formula & space group & method & volume [Å³/atom] & measured \\
\hline
tetragonal Be(BF$_4$)$_2$ & I$\bar{4}$2d & r2SCAN meta-GGA & 15.0 & - \\
orthorhombic Fe$_2$O$_3$ & Pnma & r2SCAN+U & 11.1 & Fe2O3 (R-3c): volume 10.06 Å³/atom (diffraction) \\
hexagonal LiNiSn & P6$_3$/mmc & r2SCAN meta-GGA & 15.2 & - \\
Li2SiTeO6 & Pnn2 & r2SCAN+rVV10 & 9.2 & - \\